- Fe<sub>2</sub>Pt<sub>4</sub>Pd<sub>3</sub> in C2/m, (100)-oriented surface, 8.2 Å film: PBEsol (remark: doubtful: the result may have an error that comes from the set-up or the analysis) maximum spin magnetic moment on a single atom 3.314 μB
- NbCo2 in Cmcm: MACE-MPA-0 (machine-learned potential) cell volume per atom 13 Å3/atom; vs experiment: NbCo2 (Fd-3m): volume 12.95 Å³/atom (diffraction)
- Cs<sub>2</sub>OsCl<sub>5</sub>Br in I4mm, (100)-oriented surface, 10.9 Å film: r2SCAN avg. NN distance r<sub>NN</sub> 2.637 angstrom, film thickness t from the outermost nuclear positions 10.62 angstrom, shortest interatomic distance d<sub>min</sub> 2.321 angstrom
- HfMn<sub>6</sub>Sn<sub>6</sub> in P6/mmm, (10-11)-oriented surface, 8.2 Å film: PBEsol surface energy 1.4 J/m2